DFT results

With DFT-PBE, we obtain for magnesium cadmium zinc oxide (Mg₂CdZnO₄) in #6 (-1.6% biaxial strain in the (001) plane) a lattice constant a of 5.304 Å, a lattice constant b of 3.307 Å, a lattice constant c of 5.990 Å, a density of 4.590 g/cm³, a mean distance to the nearest neighbour of 2.003 Å and a shortest distance from Zn to its first shell of neighbours of 1.984 Å.
Calculations on TaNb4C5 in P-6m2 with DFT-PBE yield a density of states within about 0.2 eV of the Fermi level of 0.810 states/eV per atom.
Calculations on hafnium monosulfide in #186 with DFT-r2SCAN yield a calculated smallest direct gap of 0.249 eV.
With MACE-MPA-0 (machine-learned potential), we obtain for copper indium gallium oxide (Cu₂InGaO₄) in #164 a lowest optical phonon at the zone centre (negative if imaginary) of 44.70 cm⁻¹.
Calculations on CoAgCu2 in P2/m with PET-OMat-S (machine-learned potential) yield a volume of 13.2 Å³ per atom.
With MACE-MPA-0 (machine-learned potential), we obtain for hafnium zirconium titanium oxide (Hf₂ZrTiO₈) in #121 a volume of 11.2 Å³ per atom.
Calculations on magnesium zinc oxide (MgZnO₂) in #156 (P3m1 order with 50% unlike pairs) with rigid-ion Morse (force field) yield a volume of 11.8 Å³ per atom.
With DFT-PBEsol, we obtain for CdMg2ZnTe4 in P-42m (+2% uniaxial strain along [100]) a lattice constant c of 6.318 Å, a density of 4.735 g/cm³, a mean distance to the nearest neighbour of 2.707 Å, a shortest distance from Te to its first shell of neighbours of 2.655 Å, a longest distance from Te to its first shell of neighbours of 2.815 Å and a mean transverse strain of -0.784 %.
Calculations on lutetium iron oxide (LuFe₂O₄) in #166 (no spin) with DFT-r2SCAN (remark: doubtful: it includes the strain energy of another functional's geometry) yield an energy relative to the ferromagnetic start of 1707 meV per Fe atom.
Calculations on scandium gallium nitride (ScGa₅N₆) in #8 with PET-OMAD-S (machine-learned potential) yield a lowest optical phonon at the zone centre (negative if imaginary) of 122.6 cm⁻¹.
Calculations on MgCdNF in #156 (at 3 GPa) with MACE-MPA-0 (machine-learned potential) yield a lowest optical phonon at the zone centre (negative if imaginary) of 67.40 cm⁻¹.
In the lab, Ca3SnO (Pm-3m) shows a volume of 22.59 Å³/atom (diffraction). Calculations on antiperovskite Ca3SnO in Pm-3m with DFT-r2SCAN yield a volume of 22.5 Å³ per atom.
With revPBE, we obtain for rhombohedral BaTiO3 in R3m (remark: doubtful) a hole mass (harmonic mean over directions) of 1.186 m_e.
With PET-MAD-S 1.6 (machine-learned potential), we obtain for Ge3Si3N8 in R-3m an energy of formation of -0.55 eV per atom.
With PET-OMat-S (machine-learned potential), we obtain for cobalt nickel silicide (Co₂Ni₃Si₁₀) in #139 (-4.5% biaxial strain in the (001) plane) a volume of 12.7 Å³ per atom.
Calculations on zirconium titanium molybdenum silicide (ZrTi₃Mo₄Si₈) in #5 with DFT-PBE yield a density of states within about 0.4 eV of the Fermi level of 0.602 states/eV per atom.
Calculations on antifluorite dimagnesium stannide (+4.5% shear strain between [001] and [110]) with PET-OMAD-S (machine-learned potential) yield a lowest optical phonon at the zone centre (negative if imaginary) of 175.9 cm⁻¹.
With DFT-PBEsol, we obtain for intermetallic IrRhCu₆ in #187 a density of states within about 0.2 eV of the Fermi level of 0.902 states/eV per atom.
Calculations on a freestanding sheet of NiClI with DFT-PBEsol (remark: doubtful) yield a work function of 4.77 eV.
With GLLB-SC, we obtain for a freestanding sheet of Zr₂S₃Se (remark: doubtful) a hole mass (harmonic mean over directions) of 1.278 m_e.
With DFT-PBE, we obtain for a freestanding sheet of SnSb₂Te₄ an ionization potential of 4.95 eV.
With DFT-PBEsol, we obtain for intermetallic CoNi₂Al₃ in #123 (-1% biaxial strain in the (001) plane) a strain normal to the (001) plane of 1.571 %.
With B3LYP, we obtain for Ca3AsSb in Pmm2 (+2% biaxial strain in the (001) plane, other dimensions held) a calculated band gap of 1.73 eV.
Calculations on gallium monophosphide in #166 (at 4 GPa) with DFT (LDA) yield a lowest optical phonon at the zone centre (negative if imaginary) of 68.02 cm⁻¹.